DFT results

| Crystal | Space group | Theory | Volume [Å³/atom] | experiment |
|---|---|---|---|---|
| RaSiO3 | P-1 | r²SCAN | 17.3 | - |
| InSc3O6 | Ibca | r²SCAN | 12.2 | - |
| BaCuO2 | P3121 | r2SCAN+U | 16.5 | - |
| zircon-type VScO4 | - | r2SCAN+U | 11.7 | volume = 11.72 Å³/atom (diffraction) |
| TiWC2 | P63/mmc | r²SCAN | 10.1 | - |
| SiC3 | F-43m | r²SCAN | 14.3 | - |
| K2WMo2ReO12 | R-3m | r²SCAN | 12.7 | - |
| B2AsP | P-4m2 | r²SCAN | 12.6 | - |